Calculated properties

phonons alone in r2SCAN, at 300 K predicts that RuB2 in Pmmn, no. 59 has a mean free path of electrons at 300 K in r2SCAN, with any correction for spin-orbit coupling of 8.9 nm and a phonon-limited resistivity at 300 K of 28.36 μΩ cm. When it is measured, the resistivity is 22.5 μΩ cm (orthorhombic layered, puckered boron honeycomb, 315 K, electrical transport).

the Boltzmann equation for a metal (on r2SCAN's electron-phonon coupling, with PBEsol's spin-orbit correction) gives Hf2AlC MAX phase a mean free path of electrons at 300 K in r2SCAN, with any correction for spin-orbit coupling of 11.0 nm, a phonon-limited resistivity at 300 K in r2SCAN, with any correction for spin-orbit coupling of 16.46 μΩ cm, a resistivity at 300 K of a square wire 8 nm wide in r2SCAN, with any correction for spin-orbit coupling of 22.1 μΩ cm, a Drude lifetime of the electrons at 300 K in r2SCAN, with any correction for spin-orbit coupling of 16.7 fs, a ratio of the highest to the lowest resistivity by direction of 4.36 and a phonon-limited resistivity at 300 K along the best direction of 12.24 μΩ cm.

phonons alone in r2SCAN, at 300 K predicts that NdCoRuSi2 in I-4m2, no. 119 has a mean free path of electrons at 300 K in r2SCAN, with any correction for spin-orbit coupling of 10.1 nm and a phonon-limited resistivity at 300 K in r2SCAN, with any correction for spin-orbit coupling of 14.64 μΩ cm.

phonons alone in r2SCAN, at 300 K gives As3Se2 in R-3m, no. 166 a mean free path of electrons at 300 K in r2SCAN, with any correction for spin-orbit coupling of 4.3 nm and a phonon-limited resistivity at 300 K in r2SCAN, with any correction for spin-orbit coupling of 68.53 μΩ cm.

phonons alone in r2SCAN, at 300 K predicts that inverse perovskite La3InO has a mean free path of electrons at 300 K in r2SCAN, with any correction for spin-orbit coupling of 7.5 nm and a phonon-limited resistivity at 300 K of 26.64 μΩ cm.

the Boltzmann equation for a metal (on r2SCAN's electron-phonon coupling, with PBEsol's spin-orbit correction) gives ScNiIrSi3 in I4/mmm, no. 139 a mean free path of electrons at 300 K in r2SCAN, with any correction for spin-orbit coupling of 4.0 nm, a phonon-limited resistivity at 300 K of 48.60 μΩ cm, a resistivity at 300 K of a square wire 8 nm wide in r2SCAN, with any correction for spin-orbit coupling of 56.2 μΩ cm, a Drude lifetime of the electrons at 300 K in r2SCAN, with any correction for spin-orbit coupling of 8.0 fs, a ratio of the highest to the lowest resistivity by direction in r2SCAN, with any correction for spin-orbit coupling of 1.92 and a phonon-limited resistivity at 300 K along the best direction in r2SCAN, with any correction for spin-orbit coupling of 40.82 μΩ cm.

phonons alone in r2SCAN, at 300 K predicts that GaTi3N2 in P63/mmc has a mean free path of electrons at 300 K in r2SCAN, with any correction for spin-orbit coupling of 2.8 nm and a phonon-limited resistivity at 300 K in r2SCAN, with any correction for spin-orbit coupling of 76.57 μΩ cm.

phonons alone in r2SCAN, at 300 K predicts that YCu2Ge2 in I4/mmm, no. 139 has a mean free path of electrons at 300 K in r2SCAN, with any correction for spin-orbit coupling of 13.9 nm and a phonon-limited resistivity at 300 K in r2SCAN, with any correction for spin-orbit coupling of 14.08 μΩ cm.